Computed values

ordered Sn0.5Si0.5O2(010) surface in #65, thickness t = 13.0 Å / HSE06@PBE / calculated E_g 3.04 eV
hexagonal LaCl3(0001) surface, thickness t = 6.6 Å / r²SCAN+D3(BJ) / calculated direct gap E_g,dir 3.957 eV [expt.: bulk LaCl3 (P63/m): optical gap 6.53 eV (10 K, luminescence excitation spectrum)]